According to PET-OMat-S (machine-learned potential), Rh4CoAl3 [No. 156] (remark: without LO-TO splitting) has a highest-frequency Γ mode without LO–TO splitting of 371 1/cm.

At the PET-OMat-S (machine-learned potential) level, rock-salt HfN [Fm-3m] (remark: without LO-TO splitting) shows a highest-frequency Γ mode without LO–TO splitting of 474 1/cm.

According to PET-OMAD-S (machine-learned potential), HfNb7N8 [No. 47] (remark: without LO-TO splitting) has a highest-frequency Γ mode without LO–TO splitting of 617 1/cm.

According to PET-MAD-S 1.6 (machine-learned potential), ordered Hf0.125Ti0.875Si [No. 6] (remark: without LO-TO splitting) has a highest-frequency Γ mode without LO–TO splitting of 445 1/cm.

At the PBE+D3(BJ) level, indium sulfide (In2S3) [No. 166] (using the Sb2S3 cell parameters) (remark: without LO-TO splitting) shows a highest-frequency Γ mode without LO–TO splitting of 274 1/cm. Experimentally, unstrained In2S3 (tetragonal defect spinel, I41/amd) has a highest zone-centre phonon of 367 cm⁻¹ (Raman scattering).

At the PET-OMAD-S (machine-learned potential) level, a nanosheet of iron selenide (FeSe) (ε_biax = +2% in plane) (remark: without LO-TO splitting) shows a highest-frequency Γ mode without LO–TO splitting of 323 1/cm.

At the PBEsol level, ordered PbHf0.5Ti0.5O3 [No. 99] (remark: without LO-TO splitting) shows a highest-frequency Γ mode without LO–TO splitting of 777 1/cm.

According to PBE+D3(BJ), InGa2As3 [No. 119] (+2.4% (001) biaxial strain, out-of-plane dimension fixed) (remark: without LO-TO splitting) has a highest-frequency Γ mode without LO–TO splitting of 240 1/cm.